{"formula": "C3NbTa2", "sg": "C2/m", "case": "C2/m ordering", "xc": "DFT (PBE)", "formation energy per atom [eV/atom]": -0.65}
{"formula": "AlAsBiP", "sg": "P3m1", "xc": "DFT (PBE)", "formation energy per atom [eV/atom]": -0.13}
{"formula": "CoNi3", "sg": "R-3m", "xc": "DFT (PBEsol)", "formation energy per atom [eV/atom]": 0.00}
{"formula": "AlB7N8", "sg": "Cmm2", "xc": "PBE+D3(BJ)", "formation energy per atom [eV/atom]": -1.11}
{"formula": "2H beta-gallium(II) selenide", "xc": "PET-OMat-S (machine-learned potential)", "remark": "doubtful: it includes the strain energy of another functional's geometry", "formation energy per atom [eV/atom]": -0.57, "experimental value": "GaSe (phase not stated): formation enthalpy -38.5 kcal/mol (298 K)"}
{"formula": "ReSe6SnZr", "sg": "P3m1", "xc": "DFT (PBE)", "remark": "doubtful: it includes the strain energy of another functional's geometry", "formation energy per atom [eV/atom]": -0.50}
{"formula": "ZrC (zirconium monocarbide)", "sg": "R3m", "xc": "RPBE", "remark": "doubtful: it includes the strain energy of another functional's geometry", "formation energy per atom [eV/atom]": -0.38, "experimental value": "ZrC (Fm-3m): formation enthalpy -45 kcal/mol, or -0.976 eV/atom (298 K)"}
{"formula": "Ni9PdPt2", "sg": "P4/mmm", "xc": "DFT (PBEsol)", "remark": "doubtful: it includes the strain energy of another functional's geometry", "formation energy per atom [eV/atom]": -0.02}
{"formula": "Ga4O8Sn", "sg": "C2/m", "xc": "MACE-MPA-0 (machine-learned potential)", "formation energy per atom [eV/atom]": -1.97}
{"formula": "AsGa6P4Sb", "sg": "Cm", "xc": "MACE-MPA-0+D3(BJ) (machine-learned potential)", "formation energy per atom [eV/atom]": -0.34}
{"formula": "Ge2Pd3Pt2Si3", "sg": "P3m1", "xc": "DFT (LDA)", "remark": "doubtful: it includes the strain energy of another functional's geometry", "formation energy per atom [eV/atom]": -0.23}
{"formula": "BiLiPb", "sg": "F-43m", "xc": "revPBE", "formation energy per atom [eV/atom]": -0.15}
{"formula": "KTaO3", "sg": "Cmcm", "xc": "DFT (PBE)", "formation energy per atom [eV/atom]": -2.48, "experimental value": "KTaO3 (perovskite, Pm-3m): formation enthalpy -1408 kJ/mol (powder, calorimetry)"}
{"formula": "γ-germanium(IV) nitride", "sg": "Fd-3m", "xc": "DFT (PBE)", "formation energy per atom [eV/atom]": 0.08, "experimental value": "Ge3N4 (phase not stated): formation enthalpy -65.3 kJ/mol (298 K)"}
{"formula": "Al3Ga2InSb6", "sg": "Pm", "xc": "DFT (LDA)", "remark": "doubtful: it includes the strain energy of another functional's geometry", "formation energy per atom [eV/atom]": -0.12}
{"formula": "GaSc2", "sg": "P6_3/mmc", "xc": "PET-MAD-S 1.6 (machine-learned potential)", "formation energy per atom [eV/atom]": -0.56}
{"formula": "ordered Sb2Se0.5Te2.5", "sg": "Cm", "xc": "vdW-DF-C09", "formation energy per atom [eV/atom]": -0.11}
{"formula": "AgCo2FeNi4", "sg": "Pmm2", "xc": "vdW-DF2", "remark": "doubtful: it includes the strain energy of another functional's geometry", "formation energy per atom [eV/atom]": 0.24}
{"formula": "TaTe2 (tantalum(IV) telluride)", "sg": "P6_3/mmc", "xc": "r2SCAN+rVV10", "remark": "doubtful: it includes the strain energy of another functional's geometry", "formation energy per atom [eV/atom]": -0.37}
{"formula": "CdCu2O4", "sg": "Fd-3m", "xc": "SevenNet-0 (machine-learned potential)", "formation energy per atom [eV/atom]": -0.59}
{"formula": "Al6Se7", "sg": "P2_1/m", "xc": "PET-OMat-S (machine-learned potential)", "formation energy per atom [eV/atom]": -0.63}
{"formula": "Gd4ZrIn6Al9", "sg": "R-3m", "xc": "PBE+U", "formation energy per atom [eV/atom]": -0.35}
{"formula": "VN (vanadium mononitride)", "sg": "P6_3/mmc", "xc": "DFT (PBE)", "formation energy per atom [eV/atom]": -1.08, "experimental value": "VN (face centred cubic, Fm-3m): formation enthalpy -218 kJ/mol"}
{"formula": "cubic tungstic oxide", "xc": "DFT (PBEsol)", "remark": "doubtful: it includes the strain energy of another functional's geometry", "formation energy per atom [eV/atom]": -2.16, "experimental value": "formation enthalpy -843 kJ/mol (ReO3 type)"}